Ni3In2Ge in P6/mmm was studied in DFT-LDA, where its mean atomic volume equals 15.4 Å³/atom.

SnAu<sub>2</sub>BaS<sub>4</sub> in I222 was studied in rSCAN, where its hole eff. mass (directional harmonic avg.) equals 0.593 m_e.

ordered Hg<sub>0.5</sub>Zn<sub>0.5</sub>Te in P-4m2 (biaxial ε<sub>∥</sub> = +3%, (001) plane) was studied in AM05 (remark: doubtful: the gap is so narrow that the bands may be crossed or inverted), where its calculated E<sub>g</sub>^dir equals 0.028 eV.

Within PET-OMat-S (machine-learned potential), RbK2I3 in P-3m1 (remark: without LO-TO splitting) is found to have a highest phonon wavenumber at q = 0 (without LO–TO splitting) of 118 1/cm.

Al<sub>2</sub>PdCuTi<sub>2</sub> in C2/m (in the unit cell of Zr<sub>2</sub>CuPdAl<sub>2</sub>) was studied in r2SCAN meta-GGA, where its wavenumber of the lowest-lying optical phonon at the Brillouin zone centre (negative if imaginary) equals 84.87 1/cm.

Within GLLB-SC, Be<sub>3</sub>CdS<sub>2</sub>Te<sub>2</sub> in Pm is found to have a hole eff. mass (directional harmonic avg.) of 0.351 m_e.

Pb3Zn2Te5 in I-4m2 was studied in B1WC, where its calculated E<sub>g</sub>^dir equals 1.313 eV.

Within GGA-PBEsol, MgPbSe2 in P-3m1 is found to have a mean atomic volume of 24.5 Å³/atom.

Ga4CO4 in I-4 (+1.5% uniaxial strain along [110], other dimensions held) was studied in HSE06 hybrid DFT, where its calculated E<sub>gap</sub> equals 3.43 eV.

Nb<sub>3</sub>Te<sub>2</sub> in I4/mmm was studied in HSE06+D3(BJ), where its bulk modulus B<sub>0</sub> equals 99 GPa.

Ga<sub>2</sub>Mn<sub>2</sub>S<sub>5</sub> in P-3m1 was studied in r2SCAN+rVV10 (remark: not the ground state; without LO-TO splitting), where its highest phonon wavenumber at q = 0 (without LO–TO splitting) equals 446 1/cm. In the lab, it shows a highest zone-centre phonon of 432 cm⁻¹ (single crystal, Raman).

Ru<sub>2</sub>TiWC<sub>4</sub> in Pmm2 was studied in r2SCAN meta-GGA, where its mean atomic volume equals 10.0 Å³/atom.

Within GGA-PBEsol, Mg<sub>4</sub>PbTe<sub>3</sub>Se<sub>2</sub> in C2/m is found to have an average bond length from Te to its 6 closest atoms of 2.996 Å.

MgCoNi2C in P4/mmm was studied in GGA-PBEsol, where its product of resistivity and electron mean free path in the ab plane equals 16.52 10⁻¹⁶ Ω m², its ρλ figure of merit for c-axis transport equals 8.887 10⁻¹⁶ Ω m², its VRH Poisson's ratio equals 0.303, its aggregate compressional wave velocity V<sub>P</sub> equals 6.972 km/s, its v<sub>t</sub> (polycrystal) equals 3.706 km/s and its Debye characteristic temperature from elastic data equals 561.5 K.

Mg<sub>5</sub>PbSe<sub>6</sub> in C2/m was studied in HSE06 hybrid DFT, where its mean atomic volume equals 22.0 Å³/atom.

Within r2SCAN meta-GGA, Zn<sub>2</sub>Hg<sub>4</sub>S<sub>3</sub>Se<sub>3</sub> in P3m1 (biaxial ε<sub>∥</sub> = -1.5%, (0001) plane) is found to have a perpendicular strain ε<sub>⊥</sub> along the (0001) normal of 1.185 %.

Within GGA-PBEsol, LiKGeF<sub>6</sub> in P312 is found to have a mean atomic volume of 14.5 Å³/atom.

Within HISS, Ga2SbSe in C2/m is found to have a density of states within about 0.4 eV of the Fermi energy of 0.284 states/eV per atom.

IrTi<sub>2</sub>Si<sub>3</sub> in P4/mmm was studied in TM, where its formation enthalpy equals -0.63 eV per atom.

Within HSE06 hybrid DFT, Al<sub>4</sub>NP<sub>2</sub>As in R3m is found to have an effective mass of electrons of 0.20 m_e.

Within DFT-LDA, AlGaAsSb in P3m1 is found to have a formation enthalpy of -0.25 eV per atom.

Within r2SCAN meta-GGA, NbLuSe<sub>4</sub> in C2/c is found to have a D<sub>calc</sub> of 6.680 g/cm3, an average nearest-neighbor distance of 2.570 Å, a lattice parameter along the a axis of 8.070 Å, a length of lattice vector b of 14.01 Å, a cell parameter along the c axis of 6.410 Å and an interaxial angle β in the conventional cell of 126.8 °.

AgCaAsO<sub>4</sub> in Cmcm was studied in r2SCAN meta-GGA, where its mean atomic volume equals 13.9 Å³/atom.

AlRu<sub>3</sub>Mo<sub>4</sub> in P4/mmm was studied in HSE06 hybrid DFT, where its mean atomic volume equals 14.5 Å³/atom.

Within r2SCAN+D3(BJ)-ATM, MgSr<sub>5</sub>O<sub>6</sub> in C2/m is found to have a wavenumber of the lowest-lying optical phonon at the Brillouin zone centre (negative if imaginary) of -74.41 1/cm, a mean electronic dielectric constant ε<sub>∞</sub> of 3.534 and a n<sub>avg</sub> (long-wavelength limit, mean over directions) of 1.880.

AgYSr<sub>2</sub>Se<sub>4</sub> in P2/m (under 8 GPa) was studied in r2SCAN meta-GGA, where its longest Y–neighbour distance in the first coordination sphere equals 2.819 Å and its ΔV/V equals -10.92 %.

Ir<sub>2</sub>VTaO<sub>8</sub> in Immm was studied in SevenNet-0 (machine-learned potential), where its bulk modulus B<sub>0</sub> equals 215 GPa.

Within SevenNet-0 (machine-learned potential), β-MoGe<sub>2</sub> (under uniaxial strain of +1.6% in the [001] direction) is found to have a mean atomic volume of 15.5 Å³/atom. In the lab, unstrained MoGe2 (Pnma) shows a volume of 15.65 Å³/atom (diffraction).

Within HSE06 hybrid DFT, AlIn<sub>5</sub>P<sub>4</sub>As<sub>2</sub> in P3m1 is found to have a mean atomic volume of 25.7 Å³/atom.

Ru<sub>5</sub>Ta in Cmmm (in the unit cell of TaNi<sub>5</sub>) was studied in PET-OMat-S (machine-learned potential), where its wavenumber of the lowest-lying optical phonon at the Brillouin zone centre (negative if imaginary) equals 173.1 1/cm.

Within HSE06 hybrid DFT, InAu<sub>3</sub>Sc<sub>4</sub> in R-3m (biaxial ε<sub>∥</sub> = -1%, (10-10) plane) is found to have a mean atomic volume of 20.0 Å³/atom.

Within GFN1-xTB (tight binding), V<sub>3</sub>ZrC<sub>4</sub> in Pmm2 (in the unit cell of TiV<sub>3</sub>C<sub>4</sub>) is found to have a wavenumber of the lowest-lying optical phonon at the Brillouin zone centre (negative if imaginary) of 50.72 1/cm.